Simulation summary

[PBE] BiSbSeTe₂, 2D sheet, biaxially strained in plane by +2% (remark: without LO-TO splitting): top optical phonon = 160 cm⁻¹
[PET-OMat-S (machine-learned potential)] ordered Ta₀.₅Nb₀.₅Te₄ (space group P422, #89) (remark: without LO-TO splitting): top optical phonon = 212 cm⁻¹
[PET-OMat-S (machine-learned potential)] ordered In₀.₅Al₀.₅P₀.₅As₀.₅ (space group Pmm2, #25) (remark: without LO-TO splitting): top optical phonon = 384 cm⁻¹
[MACE-MPA-0 (machine-learned potential)] Sn₂CO₆ (space group C222, #21) (remark: doubtful: it relaxed to a cell whose proportions differ from the given one's by over 8%; without LO-TO splitting): top optical phonon = 943 cm⁻¹
[PBEsol] ReO3-type WO₃, under uniaxial strain of -0.8% in the [001] direction (remark: without LO-TO splitting): top optical phonon = 609 cm⁻¹
[r2SCAN] CsCl-type ZnLa (space group Pm3̄m, #221), (111) plane strained biaxially by -3% (remark: without LO-TO splitting): top optical phonon = 136 cm⁻¹
[PBEsol] CaH₁₂O₆Br₂ (space group P321, #150) (remark: without LO-TO splitting): top optical phonon = 3514 cm⁻¹
[MACE-MPA-0+D3(BJ) (machine-learned potential)] gold gallium chloride (AuGaCl₄) (space group C2/m, #12) (remark: without LO-TO splitting): top optical phonon = 267 cm⁻¹
[PBEsol] HfZrN (space group Cmmm), +2% uniaxial strain along [010] (remark: without LO-TO splitting): top optical phonon = 563 cm⁻¹
[MACE-MPA-0+D3(BJ) (machine-learned potential)] LaAgTi2O6 (space group P4/mmm) (remark: without LO-TO splitting): top optical phonon = 755 cm⁻¹
[MACE-MPA-0 (machine-learned potential)] AlIn₂P₂As (space group I4̄m2, #119) (remark: without LO-TO splitting): top optical phonon = 378 cm⁻¹
[PBEsol] AlBN₂ (space group R3m, #160) (remark: without LO-TO splitting): top optical phonon = 1022 cm⁻¹
[r2SCAN+D4] GaN, sheet (remark: without LO-TO splitting): top optical phonon = 739 cm⁻¹
[PET-OMat-S (machine-learned potential)] ordered Rb₀.₅K₀.₅LaS₂ (space group C2/m, #12) (remark: without LO-TO splitting): top optical phonon = 245 cm⁻¹
[PBE] Rh-Pt compound RhPt₂ (space group P3̄m1, #164), (0001) plane strained biaxially by +0.75% (remark: without LO-TO splitting): top optical phonon = 197 cm⁻¹
[MACE-MPA-0 (machine-learned potential)] Ni₃CoGeSi₃ (space group Pm, #6) (remark: without LO-TO splitting): top optical phonon = 359 cm⁻¹
[PET-OMAD-S (machine-learned potential)] niobium aluminum nitride (NbAlN) (space group P4/nmm, #129) (remark: without LO-TO splitting): top optical phonon = 640 cm⁻¹
[MACE-MPA-0 (machine-learned potential)] lanthanum yttrium niobium oxide (LaYNb₂O₈) (space group C2, #5) (remark: without LO-TO splitting): top optical phonon = 767 cm⁻¹
[PBEsol] Cd3Hg3Se2Te4 (space group P3m1) (remark: without LO-TO splitting): top optical phonon = 176 cm⁻¹
[PBE] ordered Sc₀.₅In₀.₅N (space group R3̄m, #166) (remark: without LO-TO splitting): top optical phonon = 563 cm⁻¹
[PET-OMAD-S+D3(BJ) (machine-learned potential)] Mg₆S₂Se₃Te (space group P3m1, #156) (remark: without LO-TO splitting): top optical phonon = 378 cm⁻¹
[PBEsol] lead strontium platinum oxide (PbSrPt₂O₆) (space group P6̄m2, #187) (remark: without LO-TO splitting): top optical phonon = 619 cm⁻¹
[PET-OMAD-S (machine-learned potential)] Ti-Mo-Ni compound Ti₂MoNi (space group Fm3̄m, #225) (remark: without LO-TO splitting): top optical phonon = 257 cm⁻¹
[EAM (force field)] Ag-Cu compound Ag₂Cu₃ (space group R3̄m, #166) (remark: without LO-TO splitting): top optical phonon = 243 cm⁻¹
[GFN1-xTB (tight binding)] ordered Ge₀.₇₅Si₀.₂₅ (space group R3m, #160), (0001) plane strained biaxially by -0.75% (remark: without LO-TO splitting): top optical phonon = 330 cm⁻¹
[PET-MAD-S 1.6 (machine-learned potential)] Cs₂GeCl₆ (space group Fm3̄m, #225), (001) biaxial strain, ε_∥ = -2.25%, ε_⊥ = 0 (remark: without LO-TO splitting): top optical phonon = 297 cm⁻¹
[PBE+D3(BJ)] yttrium niobium selenide (YNbSe₄) (space group P6̄m2, #187), in the ScNbSe₄ lattice (remark: without LO-TO splitting): top optical phonon = 282 cm⁻¹
[PET-MAD-S 1.6+D3(BJ) (machine-learned potential)] PtS2 (space group P-3m1), +2% biaxial strain in the (0001) plane, other dimensions held (remark: doubtful: it relaxed to a cell whose proportions differ from the given one's by over 8%; without LO-TO splitting): top optical phonon = 337 cm⁻¹ [measured: PtS2 (P-3m1): highest zone-centre phonon 343 cm⁻¹ (film, Raman)]
[r2SCAN] B2 MgLa (space group Pm-3m) (remark: without LO-TO splitting): top optical phonon = 200 cm⁻¹
[PBEsol] C15 Mo₂Zr (space group Fd3̄m, #227) (remark: without LO-TO splitting): top optical phonon = 334 cm⁻¹
[revPBE] alpha-GeTe, (0001) plane strained biaxially by -0.75% (remark: without LO-TO splitting): top optical phonon = 168 cm⁻¹ [measured: unstrained GeTe (rhombohedral ferroelectric, R3m): highest zone-centre phonon 127 cm⁻¹ (Raman scattering)]
[r2SCAN+D3(BJ)] cubic SrTiO3 (space group Pm-3m), +1.5% biaxial strain in the (001) plane (remark: without LO-TO splitting): top optical phonon = 542 cm⁻¹ [measured: unstrained SrTiO3 (cubic perovskite, Pm-3m): highest zone-centre phonon 546 cm⁻¹ (earlier experimental reports)]